Calculated properties

Formula & Symmetry & Case & Functional & Remark & Formation energy [eV/atom] & observed \\
\hline
V$_{4}$Co$_{3}$Ni$_{5}$Sn$_{4}$ & P-43m, cubic & - & MACE-MPA-0 (machine-learned potential) & - & -0.09 & - \\
Tl$_{3}$Al$_{3}$P$_{3}$Sb$_{2}$As & P31m, trigonal & - & DFT (PBEsol) & - & -0.04 & - \\
Sc$_{2}$Pb$_{4}$NbBiO$_{12}$ & Pmm2, orthorhombic & - & SevenNet-0 (machine-learned potential) & - & -1.94 & - \\
RhRu2 & P-3m1 & - & PET-MAD-S 1.6 (machine-learned potential) & - & 0.06 & - \\
ZrSeTe & P3m1 & sheet, 1 layer & SevenNet-l3i5 (machine-learned potential) & doubtful: it includes the strain energy of another functional's geometry & -1.10 & - \\
tetragonal CaTiO$_{3}$ & I4/mcm, tetragonal & - & DFT (PBE) & - & -3.10 & CaTiO3 (β): formation enthalpy -1660.6 kJ/mol (298 K) \\
Sc$_{2}$AlGaO$_{6}$ & R3, rhombohedral & - & WC & doubtful: it includes the strain energy of another functional's geometry & -3.20 & - \\
TaWMo$_{2}$ & P2/m, monoclinic & - & LAK & doubtful: it includes the strain energy of another functional's geometry & -0.07 & - \\
InAlGa2O6 & R3 & - & PBEsol+D3(BJ) & doubtful: it includes the strain energy of another functional's geometry & -2.19 & - \\
CuNiSe2 & P3m1 & - & DFT (r2SCAN) & - & -0.17 & - \\
ZrSi$_{2}$N$_{4}$ & P2$_{1}$/m, monoclinic & - & revPBE & doubtful: it includes the strain energy of another functional's geometry & -1.07 & - \\
Ba$_{2}$Pb$_{2}$Hf$_{2}$ZrTiO$_{12}$ & Fmmm, orthorhombic & - & DFT (LDA) & doubtful: it includes the strain energy of another functional's geometry & -3.18 & - \\
Ti$_{3}$Co$_{3}$Ge$_{2}$Si & P-62m, hexagonal & - & MACE-MPA-0 (machine-learned potential) & - & -0.68 & - \\
FeCoPtNi & Pmmm, orthorhombic & - & DFT (PBEsol) & - & -0.13 & - \\
double perovskite Sr$_{2}$LiReO$_{6}$ & Fm-3m, cubic & - & SevenNet-l3i5 (machine-learned potential) & - & -2.33 & - \\
Ta$_{5}$NbO$_{15}$ & P1, triclinic & - & DFT (PBE) & doubtful: it includes the strain energy of another functional's geometry & -2.82 & - \\
MgZnAl$_{4}$O$_{8}$ & F-43m, cubic & - & DFT (PBEsol) & - & -2.85 & - \\
Cd$_{3}$CoSe$_{2}$S$_{2}$ & Amm2, orthorhombic & - & optB88-vdW & doubtful: it includes the strain energy of another functional's geometry & -0.49 & - \\
SbPO$_{5}$ & C2/c, monoclinic & - & DFT (LDA) & doubtful: it includes the strain energy of another functional's geometry & -2.13 & - \\
GaAlSb$_{2}$ & R3m, rhombohedral & - & PET-OMat-S (machine-learned potential) & - & -0.14 & - \\
ZrCl$_{4}$ & P2/c, monoclinic & - & r²SCAN+rVV10 & doubtful: it includes the strain energy of another functional's geometry & -2.15 & formation enthalpy -982 kJ/mol, or -2.036 eV/atom (298 K) \\
Ce$_{2}$PAs & R-3m, rhombohedral & - & DFT (PBEsol) & - & -1.40 & - \\
MnFeNi$_{2}$ & Pmmm, orthorhombic & - & PET-OMat-S (machine-learned potential) & - & -0.03 & - \\
InSbSe3 & R3m & sheet, 1 layer & PBE+D4 & - & -0.33 & - \\
TaWO$_{4}$ & Pmmm, orthorhombic & - & DFT (LDA) & - & -2.76 & - \\
HfPtS$_{2}$Se$_{2}$ & Pm, monoclinic & 2D sheet, thickness 1 layer & DFT (r2SCAN) & doubtful: it includes the strain energy of another functional's geometry & -0.98 & - \\
InGaAs$_{2}$ & Pmc2$_{1}$, orthorhombic & - & PBE+D3 & - & -0.29 & - \\
Cs$_{5}$KTe$_{2}$H$_{2}$ & I4/mmm, tetragonal & - & PET-OMat-S (machine-learned potential) & - & -0.68 & - \\
KRbSn$_{2}$O$_{3}$ & R-3m, rhombohedral & - & MACE-MPA-0+D3(BJ) (machine-learned potential) & - & -1.62 & - \\
2H-TaS$_{2}$ & - & - & PBE+D3(BJ) & - & -1.19 & formation enthalpy -354 kJ/mol (powder, Kubaschewski's thermochemical tables) \\
Na$_{4}$Li$_{2}$CdCl$_{8}$ & I4/mmm, tetragonal & - & SevenNet-0+D3(BJ) (machine-learned potential) & - & -1.83 & - \\
ilmenite-type LiTaO3 & R-3 & - & DFT (PBEsol) & - & -2.83 & LiTaO3 (hexagonal, R3c): formation enthalpy -1419.2 kJ/mol (298 K) \\